- K2MgSn [P63/m]: HSE06 calculated band gap 0.0 eV
- Li16Zn8Ge8O31(O2) [P1]: r²SCAN calculated band gap 2.9 eV
- Bi₁₂In₁₉IrO₄₈ [#148]: r2SCANh calculated band gap 2.4 eV
- Sr2V3O9 [Cc]: r2SCAN+U calculated band gap 1.6 eV
- Na₂HfMoO₆ [#14]: DD-r2SCANH with spin-orbit coupling calculated band gap 3.6 eV
- LiLa₇Ta₇IO₃₂ [#1]: r2SCANh calculated band gap 4.3 eV
- Cs₂HfSBr₄ [#123]: r2SCAN+rVV10 calculated band gap 2.8 eV
- KNaBiS₂ [#7]: an optimally tuned hybrid with spin-orbit coupling calculated band gap 2.4 eV
- CsCeZnSe2S [Cmcm]: HSE06 calculated band gap 3.1 eV
- PbCdTeO6 [P321]: HSE06 calculated band gap 0.8 eV
- 1T-iridium ditelluride: r²SCAN calculated band gap 0.0 eV; vs expt.: IrTe2 (C2/m): band gap = 0 eV (a metal, no gap)
- Ag₂₇In₄P [#221]: r²SCAN calculated band gap 0.0 eV